crystal; symmetry; system; theory; remark; calculated lowest direct bandgap [eV]; observed
B2NP; P-6m2; -; r2SCAN meta-GGA; -; 0.658; -
PdSe2O5; C2/c, No. 15; -3% (010) biaxial strain, out-of-plane dimension fixed; rev-vdW-DF2; -; 0.701; -
FeSi-type RuGe; -; under an applied pressure of 8 GPa; HSE06@PBE; doubtful: the step to a band edge, which was taken from another method's bands, may not hold here; 0.362; RuGe (B20 cubic, P213) at ambient pressure: band gap 0.15 eV (ceramic, electrical resistivity)
W4SSe7; Pm, No. 6; -; HSE06@PBE; -; 1.487; -